{"formula": "W2InYO8", "sg": "P-3m1", "xc": "evGW0@r2SCAN", "theoretical minimum vertical band gap [eV]": 7.042}
{"formula": "LaSeS", "sg": "Cm", "xc": "r²SCAN", "E_f [eV atom⁻¹]": -2.0}
{"formula": "TaVGa", "sg": "Imma", "xc": "N12", "atomic volume [Å³ per atom]": 15}
{"formula": "KICl2", "sg": "C2/c", "xc": "LDA", "theoretical E_gap [eV]": 2.1}
{"formula": "Mg2Zn2SeTe3", "sg": "P-4m2", "xc": "HSE06", "minimum optical phonon frequency ω_min at the Γ point (imaginary modes negative) [cm-1]": 43.81}
{"formula": "RuLi2Br6", "sg": "R-3", "xc": "rVV10", "single-crystal elastic constant C44 [GPa]": 7.69, "largest single-site spin moment (m_max) [μB]": 1.331, "Poisson's ratio from the Hill-averaged bulk and shear moduli": 0.282}
{"formula": "In2GeTe", "sg": "I-42d", "case": "-1.6% (001) biaxial strain", "xc": "r²SCAN", "theoretical E_gap [eV]": 0.2}
{"formula": "InAl3P3Sb", "sg": "Pmm2", "case": "+1.5% biaxial strain in the (001) plane", "xc": "PBEsol", "atomic volume [Å³ per atom]": 24}
{"formula": "AlBrI2", "sg": "Cm", "xc": "BEEF-vdW", "atomic volume [Å³ per atom]": 44}
{"formula": "LaAuZnAl2", "sg": "I-4m2", "xc": "r²SCAN", "phonon contribution to the basal-plane electrical resistivity at 300 K [μΩ-cm]": 17.99, "ρ_ph(300 K) along c [μΩ-cm]": 15.63, "e-ph coupling constant": 0.405, "300 K electron mean free path [nm]": 8.586}
{"formula": "TiCu2Zn", "sg": "Fm-3m", "xc": "rev-vdW-DF2", "remark": "doubtful: it includes the strain energy of another functional's geometry", "E_f [eV atom⁻¹]": -0.2}
{"formula": "MnLaSbO6", "sg": "P312", "case": "-2% (10-10) biaxial strain", "xc": "B3PW91", "largest single-site spin moment (m_max) [μB]": 2.873}
{"formula": "PbPo", "sg": "F-43m", "xc": "r2SCAN+rVV10+SOC", "atomic volume [Å³ per atom]": 50, "expt.": "PbPo (Fm-3m): volume = 35.77 Å³/atom (diffraction)"}
{"formula": "ZnLiCsO2", "sg": "P3m1", "xc": "PBEsol", "static ε_r": 13}
{"formula": "CaFeCoSiP", "sg": "Imm2", "xc": "PBEsol", "density of states within about 0.4 eV of the Fermi energy [states/eV per atom]": 0.511, "highest phonon frequency at q = 0 for the cell used in the calculation [cm-1]": 420.8, "ΔH_mix relative to CaCo2SiP (I4mm) and CaFe2SiP (I4mm) [meV/atom]": -20.38}
{"formula": "Al2CuPt3", "sg": "P3m1", "xc": "r²SCAN", "single-crystal elastic constant C33 [GPa]": 319.9, "single-crystal elastic constant C44 [GPa]": 37.10, "Poisson's ratio from the Hill-averaged bulk and shear moduli": 0.368, "longitudinal wave velocity of the polycrystalline aggregate [km/s]": 4.298, "transverse sound velocity v_t of the polycrystalline aggregate [km/s]": 1.964, "Debye temperature from elastic constants [K]": 269.2}
{"formula": "CaCs2ClI3", "sg": "Immm", "xc": "r²SCAN", "theoretical E_gap [eV]": 4.8}
{"formula": "10H-SiC", "sg": "P3m1", "case": "+1% uniaxial strain along [0001], other dimensions held", "xc": "r²SCAN", "remark": "without LO-TO splitting", "highest Γ-point phonon frequency [cm-1]": 947, "expt.": "unstrained SiC (3-layer polytype, F-43m): highest zone-centre phonon = 795 cm⁻¹ (Raman)"}
{"formula": "Al2PtCa", "sg": "R3m", "xc": "BEEF-vdW", "density of states within about 0.2 eV of the Fermi energy [states/eV per atom]": 0.408, "⟨v_F⟩ [10⁵ m/s]": 6.954}
{"formula": "YTaN2O", "sg": "Ima2", "xc": "PBEsol", "atomic volume [Å³ per atom]": 12}
{"formula": "MgSr5", "sg": "R32", "xc": "HSE06", "remark": "doubtful: it includes the strain energy of another functional's geometry", "E_f [eV atom⁻¹]": 0.1}
{"formula": "Al4Ir5RuMo2", "sg": "I4/mmm", "xc": "LDA", "theoretical E_gap [eV]": 0.0}
{"formula": "InAlNb4Hf4", "sg": "Cmmm", "xc": "PBEsol", "bulk modulus K [GPa]": 132}
{"formula": "Heusler Fe2MnSi", "xc": "HSE06", "remark": "doubtful", "atomic volume [Å³ per atom]": 12, "expt.": "volume = 10.92 Å³/atom (diffraction)"}